DFT results

With HSEsol, we obtain for a (100)-oriented TaNb6Mo2 surface (C2/m) (19.5 Å slab) a computed electronic band gap of 0.00 eV.

With HSE06 hybrid DFT, we obtain for the (100) surface of Pt2AuZn6 (C2/m) (8.1 Å film) a computed electronic band gap of 0.00 eV.

Calculations on a (100)-oriented ZrNbSb surface (Pnma) (14.7 Å slab) with PBEsol+DMFT yield a computed electronic band gap of 0.00 eV.

Calculations on SrS2 (C2/c) with optB88-vdW yield a computed electronic band gap of 1.46 eV. In the lab, SrS2 (C2/c) shows a band gap of 2.47 eV (nanostructure, diffuse reflectance).